Experimentally, BN (3-layer polytype, R3m) at ambient pressure has an optical gap of 5.95 eV (8 K, micro-photoluminescence). Calculations on rhombohedral BN (at p = 1.5 GPa) with DD-r²SCANH yield a calculated bandgap energy of 6.26 eV. Calculations on Bi5 Ga4 In2 P1 (P3m1) with r2SCAN meta-GGA yield a crystal density of 6.863 g/cm^3, a mean NN distance of 2.687 Å, an a-axis lattice constant of 4.470 Å, a cell length c of 22.15 Å and a mean bond length between the Bi site and its 4 nearest neighbours of 2.779 Å. Experimentally, ZnO (P63mc) has a highest zone-centre phonon of 552 cm⁻¹ (the silent B1 mode, at 10 K, by inelastic neutron scattering, on a single crystal). With N12, we obtain for ZnO (R3m) (remark: without LO-TO splitting) a highest phonon wavenumber at q = 0 (without LO–TO splitting) of 549 cm^-1. Calculations on CaGaInS4 (P4/nbm) with SevenNet-0 (machine-learned potential) yield a formation energy from the elements of -0.98 eV/atom. Calculations on Mg2 Pd1 Y3 (P4/mmm) with PET-OMat-S (machine-learned potential) yield a lowest zone-center optical phonon frequency (negative if imaginary) of 64.27 cm^-1. With r2SCAN meta-GGA, we obtain for La2Sn2S3OCl2 (Pm) an average volume per atom of 29.6 A^3/atom. With r2SCAN meta-GGA, we obtain for Al1 Ga1 N1 P1 (P3m1) an average volume per atom of 15.2 A^3/atom. With r2SCAN meta-GGA, we obtain for Al1 N7 Sc6 (Immm) (-1.6% biaxial strain parallel to (001)) a calculated bandgap energy of 0.42 eV.